Simulation summary

In4SbP3 in P-43m; mBJ; CBM effective mass 0.10 m₀
HfSnO4 in I41md; GGA-PBE; CBM effective mass 0.32 m₀
w-BN, external pressure of 2.5 GPa; GFN1-xTB (tight binding); CBM effective mass 1.22 m₀
wurtzite ZnO in P63mc, (0001) in-plane biaxial strain of -1%; GGA-PBEsol; CBM effective mass 0.14 m₀; vs measured: unstrained ZnO (P63mc): electron mass = 0.3 m_e
MgZnO2 in I-42d; GGA-PBEsol; CBM effective mass 0.27 m₀
MgBeSe2 in P3m1; GGA-PBEsol; CBM effective mass 0.21 m₀
rhombohedral NaN3; GGA-PBEsol; CBM effective mass 1.47 m₀
ordered Sc0.5Al0.5N in P3m1, lattice fixed to that of ScGaN2; GGA-PBEsol; CBM effective mass 1.18 m₀
wurtzite MgSe in P63mc, +2% biaxial strain in (0001), no Poisson relaxation; GGA-PBE; CBM effective mass 0.19 m₀
Li2O in Fm-3m, (001) in-plane biaxial strain of -1%; GGA-PBEsol (remark: doubtful); CBM effective mass 0.50 m₀
HfSiC2 in R3m, -2% [0001] uniaxial strain; optB88-vdW (remark: doubtful); CBM effective mass 0.67 m₀
oldhamite (CaS); r²SCAN; CBM effective mass 0.42 m₀